DFT results

rhombohedral BaSiF6 in #166 by HSE06 hybrid DFT -> cell volume per atom 13.3 Å³/atom; vs measured: volume 13.08 Å³/atom (diffraction)
hexagonal LiVTe2 in #194, +2% (0001) biaxial strain by DFT-LDA -> cell volume per atom 20.6 Å³/atom
trigonal PbGe4Si in #156 by MACE-MPA-0 (machine-learned potential) -> cell volume per atom 25.4 Å³/atom
tetragonal LaZr2Ga2 in #139 by DFT (PBEsol) -> cell volume per atom 22.8 Å³/atom
monoclinic Ra2SrCaBr8 in #12 by r2SCAN+rVV10+SOC -> cell volume per atom 35.7 Å³/atom
tetragonal Mn3FeAg2Al6 in #107 by PET-OMat-S (machine-learned potential) -> cell volume per atom 14.1 Å³/atom
monoclinic ordered InSe0.25S0.75 in #8 by PET-OMAD-S+D3(BJ) (machine-learned potential) -> cell volume per atom 25.4 Å³/atom
cubic CaLiZrIn in #216 by DFT (PBEsol) -> cell volume per atom 23.2 Å³/atom
SrCaCo4Ge4 in Cmmm by r2SCAN+rVV10 -> cell volume per atom 16.4 Å³/atom
rhombohedral Ca2Pd3Si in #166 by optPBE-vdW -> cell volume per atom 18.7 Å³/atom
orthorhombic ordered GaP0.75Sb0.25 in #38 by r2SCAN+D3(BJ)-ATM -> cell volume per atom 22.0 Å³/atom
orthorhombic HfTaSi in #46 by HSE06 hybrid DFT -> cell volume per atom 17.2 Å³/atom
MgHg6Se5Te2 in R3m by DFT-LDA -> cell volume per atom 29.5 Å³/atom
beta-cristobalite SiO2 in #122, +1.6% (001) biaxial strain by MACE-MPA-0 (machine-learned potential) -> cell volume per atom 16.2 Å³/atom; vs measured: unstrained SiO2 (P3221): volume 12.54 Å³/atom (diffraction)
rhombohedral In2Al3AsP4 in #160 by DFT-LDA -> cell volume per atom 22.3 Å³/atom
tetragonal RuIr2Cu in #123 by DFT-LDA -> cell volume per atom 13.0 Å³/atom